Computed values

MgY2 in I4/mmm, +1.5% biaxial strain in the (100) plane | GGA-PBEsol | average DOS within approximately ±0.2 eV of the Fermi level: 1.510 states/eV per atom | ⟨vF⟩: 1.949 10⁵ m/s | strain energy: 2.777 meV per atom | average in-plane normal stress (+ tensile, − compressive): 0.924 GPa
trigonal Ni8AuInSn2 in #156, at 8 GPa | HSE | average DOS within approximately ±0.4 eV of the Fermi level: 0.413 states/eV per atom
A15 Ta3Au in #223 | LDA | average DOS within approximately ±0.2 eV of the Fermi level: 1.493 states/eV per atom
tetragonal Hg4SeSTe2 in #82 | Stillinger-Weber (force field) | lowest optical phonon frequency at Γ (imaginary shown as negative): 55.24 cm⁻¹
monoclinic HfSnPt2S8 in #12 | GGA-PBEsol | heat of formation: -0.67 eV per atom
TaCo3Si5 in I-4m2 | GGA-PBEsol | bulk modulus: 197 GPa
hexagonal YNi2In in #194 | GGA-PBEsol | heat of formation: -0.41 eV per atom
CaMn2C2 in Fddd, spins ferromagnetic | LDA (remark: doubtful: it includes the strain energy of another functional's geometry) | heat of formation: -0.25 eV per atom
monoclinic HfZr2TiTe8 in #10, at 2 GPa | HSE06+D3(BJ) | computed band gap: 0.00 eV
triclinic SeS in #1, at 1.5 GPa | r²SCAN+D4 | me*: 0.79 m₀
orthorhombic Ti3FeO6 in #36 | GGA-PBEsol | reflectivity R(λ = 589 nm): 33.14 % | n at 589 nm: 2.729 | k at 589 nm: 1.556 | n at 193 nm: 2.689 | k at 193 nm: 1.672
rhombohedral Cd3Zn5Se4Te4 in #160 | GGA-PBEsol | heat of formation: -0.46 eV per atom
rhombohedral Fe4NiGa2 in #166, +1.5% biaxial strain in the (0001) plane | PET-OMat-S (machine-learned potential) | volume: 12.3 Å³ per atom
HfTa2NiSi4 in Pmm2, at 3 GPa | GGA-PBEsol | volume: 14.6 Å³ per atom
trigonal Sr2MgSe3 in #164, on the lattice of Sr2MgS3 | r²SCAN | direction-averaged hole mass mh (harmonic mean): 0.401 m₀ | VRH shear modulus G: 39.29 GPa | polycrystalline Young's modulus (Hill): 101.8 GPa | elastic modulus C11: 126.0 GPa | elastic modulus C12: 54.48 GPa
orthorhombic Sc2AlN3 in #36 | HSEsol | computed band gap: 1.82 eV
AgCu7 in P-6m2, at 6 GPa | GFN1-xTB (tight binding) | volume: 15.0 Å³ per atom
tetragonal UCu2Si2 in #129 | MACE-MPA-0 (machine-learned potential) (remark: without LO-TO splitting) | highest phonon wavenumber at q = 0 (without LO–TO splitting): 352 cm⁻¹
orthorhombic Mg2Zn2S3Te in #47 | PET-OMat-S (machine-learned potential) | volume: 19.4 Å³ per atom
orthorhombic LiCN in #59 | MACE-MPA-0 (machine-learned potential) | volume: 11.3 Å³ per atom; vs observed: LiCN (Pnma): volume 17.69 Å³/atom (diffraction)
Ru3Co3Ni in I4mm, -4.5% biaxial strain in the (001) plane, other dimensions held | GGA-PBEsol | mean distance to the closest neighbouring atom: 2.424 Å | distance from ruthenium to the closest atom in its first coordination shell: 2.458 Å | maximum first-shell Ru–neighbour separation r_max: 2.625 Å
triclinic AlAsSSe3 in #1 | HSE | heat of formation: -0.42 eV per atom
monoclinic Ag2MgZrSeS3 in #6 | r²SCAN | lowest optical phonon frequency at Γ (imaginary shown as negative): 35.35 cm⁻¹
monoclinic Ga2Al4P5As in #8 | PET-OMAD-S+D3(BJ) (machine-learned potential) | lowest optical phonon frequency at Γ (imaginary shown as negative): 67.44 cm⁻¹